{"formula": "Ti3Ni4Si4", "sg": "C2/m", "case": "neutral Ti-on-Ni antisite, 33-atom cell, from the pure elements", "xc": "r2SCAN+rVV10", "remark": "doubtful: it includes the strain energy of another functional's geometry", "formation energy [eV]": 2.04}
{"formula": "tetragonal VFeGa", "sg": "I4mm, #107", "xc": "r2SCAN+rVV10", "volume [Å³/atom]": 12.1}
{"formula": "tetragonal MoIr₂Al", "sg": "P4/mmm, #123", "case": "substitutional Mn on the Ir site, substituted fraction x = 1/16", "xc": "DFT-PBEsol", "density of states within about 0.4 eV of the Fermi level [states/eV per atom]": 0.406}
{"formula": "triclinic Ba₃NiRu₂Ir₃Sb₂As₄", "sg": "P1, #1", "xc": "DFT-HSE06", "remark": "doubtful: it includes the strain energy of another functional's geometry", "formation energy [eV/atom]": -0.71}
{"formula": "triclinic Y₃Rh₄In₇", "sg": "P-1, #2", "case": "neutral Rh vacancy (9-fold site), supercell size: 28 atoms", "xc": "r2SCAN+SOC", "density of states within about 0.4 eV of the Fermi level [states/eV per atom]": 0.505}
{"formula": "hexagonal MgCdZnO₃", "sg": "P6₃mc, #186", "case": "neutral O vacancy (next to 1 Mg and 3 Zn), supercell size: 48 atoms", "xc": "DFT-HSE06", "calculated widest gap near the Fermi level [eV]": 0.598, "calculated gap between filled and empty levels [eV]": 0.598}
{"formula": "D03 Mn₃Si", "lab value": "ordered moment = 1.72 μB (for Mn, the larger of two Mn sites' moments, at a low temperature, by neutron diffraction, on a single crystal)", "xc": "HSEsol", "density of states within about 0.4 eV of the Fermi level [states/eV per atom]": 0.316, "spin polarisation near the Fermi level [%]": -90.94, "largest spin moment on one atom [μB]": 1.161}
{"formula": "hexagonal BaTlSb", "sg": "P6₃mc, #186", "case": "(10-10)-oriented surface, 4.2 Å slab", "xc": "DFT-HSE06", "ionization energy [eV]": 3.79}
{"formula": "tetragonal V₅W₄Ru", "sg": "P4/mmm, #123", "case": "(101)-oriented surface, 8.9 Å slab", "xc": "DFT-PBEsol", "work function [eV]": 3.94}
{"formula": "hexagonal Y₃MnAl₃Si₂", "sg": "P-62m, #189", "xc": "PBEsol+SOC", "remark": "not the ground state", "density of states within about 0.2 eV of the Fermi level [states/eV per atom]": 0.574, "largest spin moment on one atom [μB]": 2.070, "largest orbital moment on one atom, in size [μB]": 0.022}
{"formula": "rhombohedral Ac₂SH₄", "sg": "R-3m, #166", "case": "neutral S vacancy, supercell size: 49 atoms", "xc": "DD-r2SCANH", "calculated widest gap near the Fermi level [eV]": 2.093, "calculated gap between filled and empty levels [eV]": 1.710}
{"formula": "tetragonal Y₄Ge₂N", "sg": "I4/mmm, #139", "case": "(001)-oriented surface, 7.5 Å slab", "xc": "DFT-HSE06", "calculated band gap [eV]": 0.00}